Calculated properties

| formula | space group | system | functional | remark | theoretical Eg [eV] | measured |
|---|---|---|---|---|---|---|
| Sn4S5Se3 | Cm | ε_biax = -1.6% in the (001) plane | HSE06@PBE | - | 1.05 | unstrained SnS1.25Se0.75 (alloy, P-3m1): optical gap 1.71 eV (300 K, piezoreflectance) |
| AlB5N6 | P-62m | - | GFN1-xTB (tight binding) | - | 2.21 | - |
| CdS (cadmium sulfide) | P63mc | constrained to the CdSe lattice | r2SCAN0 | - | 2.69 | unstrained CdS (P63mc): band gap 2.4 eV (295 K) |
| Mn-Fe compound MnFe2 | P-3m1 | (0001) biaxial strain, ε∥ = -4.5%, ε⊥ = 0 | r2SCAN meta-GGA | - | 0.00 | - |
| Ga3AlP3As | Amm2 | uniaxially strained by -2.4% along [100] | PBE0@PBE | - | 2.47 | - |
| Ga2InN3 | P-3m1 | +2% uniaxial strain along [11-20], other dimensions held | WC | - | 0.00 | - |
| AuCuO (gold copper oxide) | Cmme | - | GW (G₀W₀@PBE) | doubtful: the step to a band edge, which was taken from another method's bands, may not hold here | 0.34 | - |
| NaAg2PS4 | I-4 | - | HSE06@PBE | - | 2.64 | - |
| Cd2SiO4 | I4/mmm | constrained to the Ca2SiO4 lattice | r2SCAN meta-GGA | - | 1.27 | - |
| Ca2ZrRuO6 (calcium zirconium ruthenium oxide) | C2/m | - | WC | - | 0.00 | - |
| Ru-Cu-Al compound Ru5Cu2Al3 | P2/m | - | DFT (PBE) | - | 0.00 | - |
| Al4PAs3 | P-43m | uniaxially strained by -1% along [001] | GW (G₀W₀@PBE) | - | 1.82 | - |
| GeIn3SbSe7 | P3m1 | - | rSCAN | - | 0.00 | - |
| Mn2Ni4CdSi | R-3m | - | DFT (PBEsol) | - | 0.00 | - |
| LiIn | Fd-3m | - | optB86b-vdW | - | 0.00 | - |
| Al3B5C | Amm2 | -1.5% biaxial strain in the (001) plane | DFT (PBE) | - | 0.00 | - |
| MgSn5O6 (magnesium tin oxide) | P4mm | - | MS2 | - | 0.30 | - |
| MgAg2GeTe4 | I-4 | ε_biax = -2.4% in the (001) plane | HSE06@PBE | doubtful: the step to a band edge, which was taken from another method's bands, may not hold here | 0.95 | - |
| Li2NiP2O7 | Imma | - | DFT (PBE) | doubtful | 0.43 | - |
| Li2BiNbO6 | Amm2 | - | r2SCAN0 | - | 2.92 | - |
| Si2CGe | I-42d | - | GW (G₀W₀@PBE) | - | 1.04 | - |
| ScAl5N6 | P3m1 | - | DFT-LDA | - | 2.95 | - |
| Sc2BiAlO6 (scandium bismuth aluminum oxide) | R3 | - | DFT-LDA | - | 2.70 | - |
| Ru-Ir compound RuIr | P-6m2 | (0001) biaxial strain, ε∥ = -3%, ε⊥ = 0 | DFT (PBE) | - | 0.00 | - |
| InPbAsI2 | P-6m2 | - | DFT-LDA | - | 0.00 | - |
| Al2ScInN4 (aluminum scandium indium nitride) | P2/m | uniaxial strain ∥ [001]: +2.4%, transverse dimensions constant | DFT-LDA | - | 1.62 | - |
| WTi3Si2Ge2 | Pm | ε_biax = -3.6% in the (001) plane | rSCAN | - | 0.00 | - |
| Ti2V2Si3Ge | Pm | uniaxially strained by -1.2% along [100] | r2SCAN meta-GGA | - | 0.00 | - |
| ZrMoC2 | P4/mmm | +0.75% biaxial strain in the (001) plane | MS2 | - | 0.00 | - |
| Na2TaNbO6 (sodium tantalum niobium oxide) | R3 | - | HSE06@PBE | - | 4.61 | - |
| NaLiTe (sodium lithium telluride) | P4/nmm | - | DFT-LDA | - | 2.29 | - |
| SiGeO4 | Cmmm | +3% uniaxial strain along [001] | GW (G₀W₀@LDA) | - | 4.61 | - |